We ran PBEsol on Al2 As1 Ga1 Sb2 (space group I4̄m2, No. 119) and found that its lattice constant a is 4.245 Å, its lattice constant c is 17.88 Å, its density is 4.558 g/cm³ and its mean distance to the nearest neighbour is 2.570 Å.

When Al1 Ga1 N2 (space group R3̄m, No. 166) is calculated with PBEsol, the lattice constant a is 2.927 Å, the lattice constant c is 14.34 Å, the density is 5.841 g/cm³, the mean distance to the nearest neighbour is 2.056 Å, the shortest distance from N to its first shell of neighbours is 2.042 Å and the longest distance from N to its first shell of neighbours is 2.098 Å.

Experiment gives unstrained Ca1 Mg2 N2 (P-3m1) a = 3.54, c = 6.091 Å. When Ca1 Mg2 N2 (space group P3̄m1, No. 164) ((0001) plane strained biaxially by -1.6%) is calculated with PBEsol, the lattice constant a is 3.470 Å, the lattice constant c is 6.104 Å, the density is 3.045 g/cm³, the mean distance to the nearest neighbour is 2.181 Å, the shortest distance from Ca to its first shell of neighbours is 2.568 Å and the longest distance from Ca to its first shell of neighbours is 2.568 Å.

When unstrained TiB2 (P6/mmm) is measured, a = 3.028, c = 3.228 Å. When unstrained TiB2 (hexagonal, P6/mmm) is measured, the density is 4520 kg/m³. When AlB2-type TiB2 (space group P6/mmm) (-1% biaxial strain in the (0001) plane) is calculated with PBEsol, the lattice constant a is 2.987 Å, the lattice constant c is 3.200 Å, the density is 4.666 g/cm³, the mean distance to the nearest neighbour is 1.934 Å, the shortest distance from B to its first shell of neighbours is 1.725 Å and the longest distance from B to its first shell of neighbours is 1.725 Å.

As measured, NaRhO2 (R-3m) has a = 3.097, c = 15.527 Å (diffraction). We ran r2SCAN on O3-NaRhO2 (space group R-3m) and found that its lattice constant a is 3.121 Å, its lattice constant c is 15.27 Å, its density is 6.105 g/cm³ and its mean distance to the nearest neighbour is 2.145 Å.

When Ga1 N3 Sc2 (space group Immm, No. 71) is calculated with PBEsol, the lattice constant a is 3.111 Å, the lattice constant b is 4.467 Å, the lattice constant c is 9.221 Å, the density is 5.226 g/cm³ and the mean distance to the nearest neighbour is 2.169 Å.

In experiments on unstrained AgIn2 (tetragonal, I4/mcm), a = 6.869, c = 5.604 Å. When phi-AgIn₂ ((001) plane strained biaxially by -0.5%) is calculated with PBEsol, the lattice constant a is 6.793 Å, the lattice constant c is 5.620 Å, the density is 8.645 g/cm³, the mean distance to the nearest neighbour is 2.888 Å, the shortest distance from Ag to its first shell of neighbours is 2.810 Å and the longest distance from Ag to its first shell of neighbours is 2.928 Å.

We ran PBE+D3(BJ) on As1 B1 Ga1 N1 (space group P6̄m2, No. 187) ((0001) plane strained biaxially by -0.5%) and found that its lattice constant a is 3.277 Å, its lattice constant c is 6.682 Å, its density is 4.529 g/cm³, its mean distance to the nearest neighbour is 1.892 Å, its shortest distance from N to its first shell of neighbours is 1.892 Å and its longest distance from N to its first shell of neighbours is 1.892 Å.

In experiments on KZnF3 (Pm-3m), a = 4.055 Å and the density is 4.02 g/cm³ (perovskite). When perovskite KZnF3 (space group Pm-3m) is calculated with r2SCAN, the lattice constant a is 4.050 Å, the density is 4.036 g/cm³, the mean distance to the nearest neighbour is 2.193 Å, the shortest distance from F to its first shell of neighbours is 2.025 Å and the longest distance from F to its first shell of neighbours is 2.025 Å.

As measured, unstrained PbTiO3 (P4mm) has a density of 7.9 g/cm³ (single crystal). As measured, unstrained PbTiO3 (tetragonal perovskite, P4mm) has a = 3.905 Å (293 K). We ran PBEsol on tetragonal PbTiO₃ ((001) plane strained biaxially by +1.6%) and found that its lattice constant a is 3.923 Å, its density is 8.003 g/cm³, its mean distance to the nearest neighbour is 2.008 Å and its shortest distance from Pb to its first shell of neighbours is 2.517 Å.

Measurements on unstrained Cd1 H2 O2 (hexagonal, P-3m1) find a = 3.487, c = 4.679 Å and a density of 4.79 g/cm³. When Cd1 H2 O2 (space group P3̄m1, No. 164) ((0001) plane strained biaxially by -2.4%) is calculated with PBE+D3(BJ), the lattice constant a is 3.471 Å, the lattice constant c is 4.686 Å, the density is 4.972 g/cm³, the mean distance to the nearest neighbour is 1.248 Å and the strain normal to the (0001) plane is 2.041 %.

When CaS (Fm-3m) is measured, a = 5.69 Å (powder, X-ray diffraction) and the density is 2.602 g/cm³ (oldhamite, at STP). We ran PBEsol on rock-salt CaS (space group Fm-3m) and found that its lattice constant a is 5.642 Å, its density is 2.668 g/cm³ and its mean distance to the nearest neighbour is 2.821 Å.

When As1 Ga2 P1 (space group P3m1, No. 156) is calculated with PBEsol, the lattice constant a is 3.910 Å, the lattice constant c is 6.450 Å, the density is 4.771 g/cm³ and the mean distance to the nearest neighbour is 2.383 Å.

Experiment gives K1 O3 Ta1 (Pm-3m) at ambient pressure a = 3.989 Å (single crystal). Experiment gives K1 O3 Ta1 (perovskite, Pm-3m) at ambient pressure a density of 6.97 g/cm³. We ran PBEsol on K1 O3 Ta1 (space group Pm3̄m, No. 221) (P = 4 GPa) and found that its lattice constant a is 3.965 Å, its density is 7.139 g/cm³, its mean distance to the nearest neighbour is 2.147 Å, its shortest distance from O to its first shell of neighbours is 1.983 Å, its longest distance from O to its first shell of neighbours is 1.983 Å and its change in volume is -1.860 %.

Measurements on BN (F-43m) find a = 3.62 Å (zincblende, 298 K) and a density of 3480 kg/m³ (cubic (β)). We ran PBEsol on BN (space group F-43m) and found that its lattice constant a is 3.608 Å, its density is 3.511 g/cm³, its mean distance to the nearest neighbour is 1.562 Å, its shortest distance from B to its first shell of neighbours is 1.562 Å and its longest distance from B to its first shell of neighbours is 1.562 Å.

We ran PBEsol on As1 B2 Sb1 (space group P4̄m2, No. 115) (P = 12 GPa) and found that its lattice constant a is 3.436 Å, its lattice constant c is 4.887 Å, its density is 6.282 g/cm³, its mean distance to the nearest neighbour is 2.080 Å, its shortest distance from Sb to its first shell of neighbours is 2.171 Å and its longest distance from Sb to its first shell of neighbours is 2.171 Å.

In the lab, unstrained SiC (6H, P63mc) shows a = 3.073, c = 15.118 Å and a density of 3210 kg/m³ (300 K). We ran PBEsol on moissanite-6H (SiC) (+3% strain applied along the [0001] axis) and found that its lattice constant a is 3.071 Å, its lattice constant c is 15.56 Å, its density is 3.144 g/cm³, its mean distance to the nearest neighbour is 1.892 Å, its shortest distance from C to its first shell of neighbours is 1.891 Å and its longest distance from C to its first shell of neighbours is 1.937 Å.

Measurements on Nb3Sn (Pm-3n) find a = 5.29 Å (A15, annealed at 1200 C) and a density of 8.92 g/cm³ (Cr3Si type, from X-ray cell, X-ray density). When cubic Nb₃Sn is calculated with r2SCAN, the lattice constant a is 5.303 Å, the density is 8.852 g/cm³, the mean distance to the nearest neighbour is 2.730 Å and the mean distance from Sn to its 12 nearest neighbours is 2.964 Å.

When unstrained CuRhO2 (R-3m) is measured, a = 3.08, c = 17.09 Å. When delafossite CuRhO₂ ((0001) plane strained biaxially by +1.6%) is calculated with r2SCAN, the lattice constant a is 3.139 Å, the lattice constant c is 16.87 Å, the density is 6.869 g/cm³, the mean distance to the nearest neighbour is 1.887 Å, the shortest distance from Rh to its first shell of neighbours is 2.061 Å and the longest distance from Rh to its first shell of neighbours is 2.061 Å.

Experiment gives BAs (F-43m) a = 4.777 Å. When cubic BAs is calculated with PBEsol, the lattice constant a is 4.775 Å, the mean distance to the nearest neighbour is 2.067 Å and the mean distance from B to its 4 nearest neighbours is 2.067 Å.

We ran r2SCAN on SnSi5 (space group I-4m2) and found that its lattice constant a is 3.970 Å, its lattice constant c is 16.94 Å, its density is 3.223 g/cm³, its mean distance to the nearest neighbour is 2.408 Å, its shortest distance from Si to its first shell of neighbours is 2.377 Å and its longest distance from Si to its first shell of neighbours is 2.549 Å.

Experimentally, unstrained ZnS (wurtzite 2H, P63mc) has a density of 4.09 g/cm³ (X-ray density). Experimentally, unstrained ZnS (wurtzite, P63mc) has a = 3.814, c = 6.257 Å. We ran PBEsol on wurtzite ZnS (+0.8% strain applied along the [0001] axis) and found that its lattice constant a is 3.771 Å, its lattice constant c is 6.252 Å, its density is 4.203 g/cm³, its mean distance to the nearest neighbour is 2.319 Å, its shortest distance from Zn to its first shell of neighbours is 2.319 Å and its longest distance from Zn to its first shell of neighbours is 2.328 Å.

When Ge1 Si3 (space group P4̄m2, No. 115) is calculated with r2SCAN, the lattice constant a is 3.884 Å, the lattice constant c is 5.485 Å, the density is 3.149 g/cm³, the mean distance to the nearest neighbour is 2.369 Å, the shortest distance from Ge to its first shell of neighbours is 2.393 Å and the longest distance from Ge to its first shell of neighbours is 2.393 Å.

In experiments on C1 S1 Ti2 (hexagonal 211 MAX phase, P63/mmc) at ambient pressure, a = 3.204, c = 11.211 Å (ceramic). In experiments on C1 S1 Ti2 (C1 S1 Ti2 type, hexagonal, P63/mmc) at ambient pressure, the density is 4.644 g/cm³ (298 K, theoretical density from lattice constants). When C1 S1 Ti2 (space group P6₃/mmc, No. 194) (P = 5 GPa) is calculated with PBEsol, the lattice constant a is 3.139 Å, the lattice constant c is 11.06 Å, the density is 4.918 g/cm³, the mean distance to the nearest neighbour is 2.207 Å, the shortest distance from S to its first shell of neighbours is 2.456 Å and the longest distance from S to its first shell of neighbours is 2.456 Å.